optB88-vdW predicts that CaCu₂O₃ (No. 59) (+1.5% uniaxial strain along [100]) has a theoretical band gap E_g of 0.00 eV. DFT-PBEsol predicts that PbPd₇ (No. 225) (on the lattice of Ag7Pb) has an average DOS within approximately ±0.2 eV of the Fermi level of 1.562 states/eV per atom, a G_VRH of 20.50 GPa, an E_Hill of 56.18 GPa, an elastic modulus C11 of 88.62 GPa, an elastic modulus C12 of 63.99 GPa and an elastic modulus C44 of 28.84 GPa. PET-OMat-S (machine-learned potential) gives CaHg₄Sr₅ (No. 123) a minimum optical phonon frequency ω_min at the Γ point (imaginary modes negative) of 21.10 cm^-1. DFT-HSE06 predicts that chalcopyrite cadmium germanium phosphide (No. 122) (+4.5% biaxial strain in the (001) plane) has a theoretical band gap E_g of 1.32 eV. Experimentally, unstrained CdGeP2 (I-42d) has a band gap of 1.8 eV. PET-OMAD-S (machine-learned potential) predicts that Al₂N₅Sc₂Y (No. 160) has a compression modulus of 202 GPa. DFT-HSE06 predicts that Ca₆O₂SiSn (No. 123) (P4/mmm order with 33% unlike pairs) has a mass per unit volume of 3.206 g/cm^3 and a mean nearest-neighbour distance of 2.571 angstrom. r2SCAN+D3(BJ) gives AgF₆S₁₆Sb (No. 15) (at 2 GPa) (remark: without LO-TO splitting) a highest optical phonon frequency at Γ of 650 cm^-1. r2SCAN+D3(BJ) gives ScInSeTe2 (R-3m) (R-3m order with 0% unlike pairs) a volume of 28.5 Å³ per atom.